Formula; Symmetry; Case; Functional; Remark; Result; expt.
C₁₀H₆N₂O₄; No. 2; under an applied pressure of 3 GPa; rVV10; without LO-TO splitting; top optical phonon 3221 cm⁻¹; -
Y₂O₃; No. 61; lattice fixed to that of In₂O₃; GGA-PBEsol; without LO-TO splitting; top optical phonon 681 cm⁻¹; unstrained Y2O3 (Ia-3): highest zone-centre phonon 592 cm⁻¹ (powder, Raman)
Co2Al; P63/mmc; on the lattice of Pd2Al; GGA-PBEsol; -; "density of states within about 0.2 eV of the Fermi level 2.086 states/eV per atom; spin polarisation near the Fermi level -77.66 %; largest spin moment on one atom 1.686 μB"; -
LiMnPO₅; No. 2; -; r²SCAN; -; energy of formation -2.33 eV per atom; -
BaSrTl2I6; R3; -; PBEsol+D3; doubtful: it relaxed to a cell whose proportions differ from the given one's by over 8%; mean electron mass 0.93 electron masses; -
La₄RhCu₃; No. 25; -; r²SCAN; -; bulk modulus 55 GPa; -
Mg₃LiAg₂; No. 123; -; GGA-PBEsol; without LO-TO splitting; top optical phonon 336 cm⁻¹; -
P₄S₉; No. 14; uniaxial [100] strain of +2%, laterally clamped; rVV10; -; "hole mass (harmonic mean over directions) 2.880 m_e; energy relative to the unstrained cell 0.557 meV/atom; uniaxial stress, positive in tension 0.333 GPa"; -
Nb2Co3Al3; P4mm; +2.25% uniaxial strain along [110]; r²SCAN; -; "density of states within about 0.2 eV of the Fermi level 0.671 states/eV per atom; energy relative to the unstrained cell 5.377 meV/atom; uniaxial stress, positive in tension 5.715 GPa"; -
HfZrTiSe₆; No. 8; -; r2SCAN+rVV10; -; energy of formation -1.47 eV per atom; -
Zr2CoNi; Amm2; -3% uniaxial strain along [001]; r²SCAN; -; "density of states within about 0.2 eV of the Fermi level 0.803 states/eV per atom; mean Fermi velocity 3.163 10⁵ m/s; energy relative to the unstrained cell 3.080 meV/atom; uniaxial stress, positive in tension -1.899 GPa"; -
CuInSn₂O₆; No. 146; uniaxial strain ε = +2% along [112̄0]; WC; doubtful: the average over energy may be far from the value at the Fermi level itself, and can even change the other way; density of states within about 0.2 eV of the Fermi level 0.673 states/eV per atom; -
Ti3WCu3; R3m; -; r²SCAN; -; volume 14.8 Å³ per atom; -
InSeF; No. 12; -; SCAN+rVV10; -; volume 21.1 Å³ per atom; -
TaCoSi; No. 216; -; GGA-PBEsol; -; energy of formation -0.67 eV per atom; -
Co2Ni9As; P4/mmm; -2.4% biaxial strain in the (001) plane; r²SCAN; -; net moment 0.75 μB per atom; -
La₃NOS₂; No. 12; -; HSE; -; calculated smallest direct gap 2.950 eV; -
La₅Sc₃Sb₈; No. 166; -; HSEsol; -; calculated band gap 0.00 eV; -
In₃O; No. 182; -; r²SCAN; -; energy of formation -0.44 eV per atom; -
Co3Ga2Ge; Cmmm; no spin; GGA-PBEsol; -; "density of states within about 0.4 eV of the Fermi level 0.743 states/eV per atom; energy relative to the ferromagnetic start 21.20 meV per Co atom"; -
Cu2HgSnS2Se2; C2; -; PET-OMat-S (machine-learned potential); -; volume 23.6 Å³ per atom; -
Ta₂Co₂AlSb; No. 122; -; HSE; -; volume 16.1 Å³ per atom; -
PtTe; No. 166; -; TASK; -; "density of states within about 0.2 eV of the Fermi level 0.413 states/eV per atom; mean Fermi velocity 8.868 10⁵ m/s"; -
RbIn2TiCl6; R3; +1.5% biaxial strain in the (0001) plane; GGA-PBEsol; -; net moment 0.10 μB per atom; -
Nb4Co3Ni3Cu2; Pm; on the lattice of Nb4Co3Ni3Al2; r²SCAN; -; density of states within about 0.4 eV of the Fermi level 1.204 states/eV per atom; -
ScTiCu₄In₂; No. 107; -; SevenNet-l3i5 (machine-learned potential); -; volume 16.4 Å³ per atom; -
InAlTeSe₂; No. 8; -; PET-OMat-S+D3(BJ) (machine-learned potential); -; volume 27.5 Å³ per atom; -
Rh2GaAs; Pmc21; -; r2SCAN+SOC; doubtful: it includes the strain energy of another functional's geometry; energy of formation -0.58 eV per atom; -
Mg₄PdAg₂; No. 166; -; HISS; -; density of states within about 0.2 eV of the Fermi level 0.306 states/eV per atom; -
Pb4SSe2Te; Cccm; -; mTASK; -; "onset of strong absorption (10 per μm) 2.313 eV; reflectance at 589 nm 39.83 %; refractive index at 589 nm 4.412; refractive index at 193 nm 0.727; extinction coefficient at 193 nm 1.858"; -
RhNiCu₃Al₅; No. 99; (100) biaxial strain, ε = +2%; r²SCAN; -; volume 12.9 Å³ per atom; -
MoPd₂; No. 71; -; r²SCAN; -; "density of states within about 0.2 eV of the Fermi level 0.650 states/eV per atom; mean Fermi velocity 4.823 10⁵ m/s"; -